Calculated properties

As4SeS2 (space group R-3m) by rVV10 (remark: doubtful: the gap is so narrow that the bands may be crossed or inverted) => calculated smallest direct gap 0.030 eV
Ga₇As₆Sb (space group R3m), biaxial ε_∥ = +3%, (0001) plane by PET-OMat-S (machine-learned potential) => energy relative to the unstrained cell 16.93 meV/atom, mean in-plane stress, positive in tension 3.452 GPa
L10 NiFe, ε_[110] = +1.5%, uniaxial by DFT (r2SCAN) => lowest optical phonon at the zone centre (negative if imaginary) 206.7 cm⁻¹
intermetallic Y₃Rh₂ZnAu₂ (space group Ama2) by DFT (r2SCAN) => volume 20.6 Å³ per atom
ordered Hf₁.₅Zr₀.₅C (space group Pm) by DFT (r2SCAN) => lattice constant a 5.616 Å, lattice constant b 3.290 Å, lattice constant c 5.713 Å, density 10.90 g/cm³, mean distance to the nearest neighbour 2.264 Å, β of the conventional cell 110.1 °
C₁₈H₁₀Cl₂N₂O₄ (space group P2₁/c) by PET-MAD-S 1.6+D3(BJ) (machine-learned potential) => volume 10.1 Å³ per atom [measured: volume 10.73 Å³/atom (300 K, diffraction)]
scandium yttrium oxide (ScYO₃) (space group R3̄) by MACE-MPA-0 (machine-learned potential) => energy of formation -3.61 eV per atom
RbTlCu4Cl4I2 (space group Pm) by hybrid DFT (HSE06) => calculated smallest direct gap 3.679 eV